DFT results

| compound | space group | expt. | theory | remark | top zone-centre optical mode [1/cm] |
|---|---|---|---|---|---|
| Pt4Zr2HfSb4 | No. 121 | - | r2SCAN | without LO-TO splitting | 231 |
| Ba7AlB6O18 | No. 148 | - | r2SCAN | without LO-TO splitting | 1234 |
| AlGaAsP | No. 160 | - | r2SCAN | without LO-TO splitting | 427 |
| SnGe2Si | No. 122 | - | r2SCAN | without LO-TO splitting | 391 |
| Al10PdBa3O20 | No. 12 | - | r2SCAN | without LO-TO splitting | 938 |
| TiCu2F8 | No. 12 | - | r²SCAN+rVV10 | has imaginary modes; without LO-TO splitting | 647 |
| PdBaO2 | No. 63 | - | r2SCAN | without LO-TO splitting | 576 |
| VZnF5 | No. 15 | - | r²SCAN+U | has imaginary modes; without LO-TO splitting | 623 |
| K3AsS3 | No. 198 | - | r²SCAN+rVV10 | without LO-TO splitting | 366 |
| La2Si3O9 | No. 12 | - | r2SCAN | without LO-TO splitting | 1040 |
| wurtzite CdO | - | CdO (rocksalt, Fm-3m): highest zone-centre phonon 262 cm⁻¹ (infrared measurements) | r2SCAN | without LO-TO splitting | 436 |
| Sn3Ba2O8 | No. 12 | - | r2SCAN | without LO-TO splitting | 618 |